First-principles data

TaSi in P6$_{3}$/mmc, #194, pressure: 3 GPa | LDA | volume per atom 20 Å³/atom
ordered Ge$_{0.5}$Si$_{2.5}$N$_{4}$ in I-4, #82, ε$_{biax}$ = -3% in the (001) plane | SevenNet-l3i5 (machine-learned potential) | volume per atom 10 Å³/atom
MnFe3 in Cmmm | MEAM (force field) | volume per atom 12 Å³/atom
NiAg$_{2}$Cu$_{4}$ in I4mm, #107, ε$_{biax}$ = -4.5% in the (001) plane | vdW-DF-C09 | volume per atom 13 Å³/atom
osmium monosilicide in Pm-3m, #221 | PBEsol | volume per atom 13 Å³/atom; vs measured: OsSi (P213): volume 13.22 Å³/atom (diffraction)
ordered Sn$_{0.5}$Si$_{1.5}$GeC in Pm, #6, pressure: 15 GPa | r2SCAN | volume per atom 14 Å³/atom
La$_{2}$Rh$_{3}$Ni$_{2}$C$_{4}$ in Fmmm, #69 | PBE | volume per atom 13 Å³/atom
ordered Ge$_{0.75}$Si$_{0.25}$O$_{2}$ in P2, #3, ε$_{biax}$ = -2.25% in the (100) plane | PBEsol | volume per atom 9 Å³/atom
rhombohedral potassium niobium oxide | LDA | volume per atom 12 Å³/atom; vs measured: KNbO3 (P4mm): volume 12.98 Å³/atom (diffraction)
CaBe2Ge2-type SrPt$_{2}$As$_{2}$ | SevenNet-l3i5 (machine-learned potential) | volume per atom 21 Å³/atom
spinel tin(IV) nitride | PBE | volume per atom 14 Å³/atom
TiPBr in P-6m2, #187, ε$_{biax}$ = -0.75% in the (0001) plane | vdW-DF2 | volume per atom 25 Å³/atom